Computed values

Formula & Symmetry & System & measured & Method & Result \\
\hline
KRbFBr & #47 & at 2 gigapascals & - & PBEsol & lattice constant a 3.704 Å; cell length b 4.864 Å; lattice parameter c 5.431 Å; theoretical density 3.793 g/cm³; mean nearest-neighbour distance 3.057 Å; minimum first-shell coordination distance d_min of K 3.057 Å \\
Ga₇Te₁₀ & #155 & ε_biax = -2% in the (0001) plane & unstrained Ga7Te10 (R32): a = 14.323, c = 17.855 Å (diffraction) & PBE & lattice constant a 14.42 Å; lattice parameter c 18.29 Å; theoretical density 5.337 g/cm³; mean nearest-neighbour distance 2.628 Å; minimum first-shell coordination distance d_min of Te 2.590 Å; distance from tellurium to the furthest atom in its first coordination sphere 2.708 Å \\
Pb₃Ge₂Te₅ & #166 & ε_biax = -1% in the (101̄0) plane & - & PBEsol & lattice constant a 4.399 Å; lattice parameter c 53.90 Å; theoretical density 7.820 g/cm³; mean nearest-neighbour distance 3.056 Å; minimum first-shell coordination distance d_min of Pb 3.179 Å; distance from lead to the furthest atom in its first coordination sphere 3.201 Å \\
Ba2InNbO6 & P4/mmm & +0.5% biaxial strain in the (001) plane & - & PBE & lattice constant a 4.190 Å; lattice parameter c 8.492 Å; theoretical density 6.441 g/cm³; mean nearest-neighbour distance 2.204 Å; minimum first-shell coordination distance d_min of In 2.095 Å; distance from indium to the furthest atom in its first coordination sphere 2.310 Å \\
RbO₄Cl & #216 & - & a = 7.7 Å (cubic KClO4 type, form stable above 279 C); RbO4Cl (orthorhombic, Pnma): density = 3.014 g/cm³ (single crystal) & PBE & lattice constant a 7.830 Å; theoretical density 2.559 g/cm³; mean nearest-neighbour distance 1.775 Å; minimum first-shell coordination distance d_min of Cl 1.471 Å; distance from chlorine to the furthest atom in its first coordination sphere 1.471 Å \\
MgInAlO₄ & #160 & uniaxial [0001] strain of -2.4% & - & PBEsol & lattice constant a 3.310 Å; lattice parameter c 24.57 Å; theoretical density 4.919 g/cm³; mean nearest-neighbour distance 1.930 Å; minimum first-shell coordination distance d_min of O 1.829 Å; distance from oxygen to the furthest atom in its first coordination sphere 2.171 Å \\
YScInN₃ & #8 & - & - & r2SCAN & lattice constant a 17.19 Å; cell length b 3.328 Å; lattice parameter c 5.770 Å; theoretical density 6.197 g/cm³; mean nearest-neighbour distance 2.291 Å; β angle of the conventional unit cell 109.3 ° \\
Ga₈PAs₆Sb & #25 & ε_biax = -2% in the (001) plane & - & PBEsol & lattice constant a 7.896 Å; cell length b 7.900 Å; lattice parameter c 5.771 Å; theoretical density 5.351 g/cm³; mean nearest-neighbour distance 2.419 Å; minimum first-shell coordination distance d_min of Ga 2.358 Å \\
C-type lutetium oxide & - & - & a = 10.39 Å (D5_3 (bixbyite type), diffraction), density = 9.4 g/cm³ (powder) & PBE & lattice constant a 10.47 Å; theoretical density 9.213 g/cm³; mean nearest-neighbour distance 2.219 Å; minimum distance from Lu to any other atom 2.215 Å \\
SnSi5C6 & P3m1 & -1% uniaxial strain along [0001] & - & PBE & lattice constant a 3.181 Å; lattice parameter c 15.52 Å; theoretical density 4.045 g/cm³; mean nearest-neighbour distance 1.897 Å; minimum first-shell coordination distance d_min of Sn 2.054 Å; distance from tin to the furthest atom in its first coordination sphere 2.194 Å \\
Pb₆S₅Se & #12 & ε_biax = +1.5% in the (001) plane & - & r2SCAN & lattice constant a 18.80 Å; cell length b 4.313 Å; lattice parameter c 8.418 Å; theoretical density 7.436 g/cm³; mean nearest-neighbour distance 2.999 Å; minimum first-shell coordination distance d_min of Pb 2.970 Å \\
VNbN₂ & #187 & ε_biax = +2% in the (112̄0) plane & - & PBE & lattice constant a 2.929 Å; lattice parameter c 5.468 Å; theoretical density 7.141 g/cm³; mean nearest-neighbour distance 2.131 Å; minimum first-shell coordination distance d_min of N 2.107 Å; distance from nitrogen to the furthest atom in its first coordination sphere 2.225 Å \\
NiBSi9C9 & P3m1 & - & - & PBE & lattice constant a 3.102 Å; lattice parameter c 25.72 Å \\
gamma-platinum dibismuthide & - & - & a = 6.571, c = 6.171 Å (trigonal layered, noncentrosymmetric P31m, single crystal, single-crystal X-ray diffraction); PtBi2 (pyrite, Pa-3): density = 13.526 g/cm³ (298 K) & r2SCAN & lattice constant a 6.624 Å; lattice parameter c 6.345 Å; theoretical density 12.67 g/cm³; mean nearest-neighbour distance 2.784 Å; minimum distance from Pt to any other atom 2.740 Å \\
GeSi3C4 & Pmm2 & -1% biaxial strain in the (001) plane & - & r2SCAN+rVV10 & lattice constant a 2.576 Å; cell length b 2.824 Å; lattice parameter c 12.22 Å; theoretical density 3.829 g/cm³; mean nearest-neighbour distance 1.863 Å; minimum first-shell coordination distance d_min of C 1.546 Å \\
Sn₃SiGe₅C₉ & #157 & ε_biax = -2% in the (0001) plane & - & PBEsol & lattice constant a 5.642 Å; lattice parameter c 8.227 Å; theoretical density 6.264 g/cm³; mean nearest-neighbour distance 1.963 Å; minimum first-shell coordination distance d_min of Ge 1.933 Å; distance from germanium to the furthest atom in its first coordination sphere 2.015 Å \\
KCrMnO₄ & #62 & - & - & PBE+U & lattice constant a 9.331 Å; cell length b 2.970 Å; lattice parameter c 12.16 Å \\
WMoN2 & Pmm2 & -2% biaxial strain in the (010) plane & - & PBE & lattice constant a 2.814 Å; cell length b 2.919 Å; lattice parameter c 4.880 Å; theoretical density 12.75 g/cm³; mean nearest-neighbour distance 2.169 Å; minimum first-shell coordination distance d_min of Mo 2.181 Å \\
PdCuAuIn & #216 & at 5 gigapascals & - & PBEsol & lattice constant a 6.264 Å; theoretical density 13.02 g/cm³; mean nearest-neighbour distance 2.712 Å; average nearest-neighbor distance at the 8-coordinate In site 2.712 Å \\
Bi₂WO₆ (bismuth tungstate) & #41 & uniaxial [001] strain of -1.6% & Bi2WO6 (Aea2): a = 5.461 Å (nanostructure, powder XRD, on the paper's own axes); unstrained Bi2WO6 (Pca21): density = 9.5 g/cm³ & PBEsol & lattice constant a 5.491 Å; cell length b 16.52 Å; lattice parameter c 5.388 Å; theoretical density 9.484 g/cm³; mean nearest-neighbour distance 2.000 Å; minimum first-shell coordination distance d_min of W 1.805 Å \\
LuNiFeO₄ & #160 & - & - & PBE & lattice constant a 3.419 Å; lattice parameter c 24.50 Å; theoretical density 7.101 g/cm³; mean nearest-neighbour distance 1.965 Å; minimum first-shell coordination distance d_min of Ni 1.968 Å; distance from nickel to the furthest atom in its first coordination sphere 2.204 Å \\
SiC (silicon carbide) & #166 & - & SiC (phase not stated): density = 3.22 g/cm³ (whisker) & LDA & lattice constant a 3.067 Å; lattice parameter c 15.88 Å; theoretical density 3.088 g/cm³; mean nearest-neighbour distance 1.741 Å \\
Zr3NbMo2N6 & Cm & - & - & r2SCAN & lattice constant a 15.55 Å; cell length b 3.106 Å; lattice parameter c 5.713 Å; theoretical density 7.737 g/cm³; mean nearest-neighbour distance 2.200 Å; β angle of the conventional unit cell 90.43 ° \\
CuBiSeCl₂ & #63 & - & - & r2SCAN+D3(BJ) & lattice constant a 4.101 Å; cell length b 12.71 Å; lattice parameter c 8.683 Å; theoretical density 6.200 g/cm³; mean nearest-neighbour distance 2.612 Å; minimum first-shell coordination distance d_min of Cl 2.811 Å \\